| formula | symmetry | system | theory | remark | volume [Å³ per atom] | measured |
|---|---|---|---|---|---|---|
| Sc₃Sn | P6₃/mmc | - | r²SCAN+SOC | - | 23 | - |
| hexagonal La2O3 | P-3m1 | +3% uniaxial strain along [11-20] | PET-OMAD-S (machine-learned potential) | doubtful: it relaxed to a cell whose proportions differ from the given one's by over 8% | 16 | unstrained La2O3 (Ia-3): volume = 18.62 Å³/atom (diffraction) |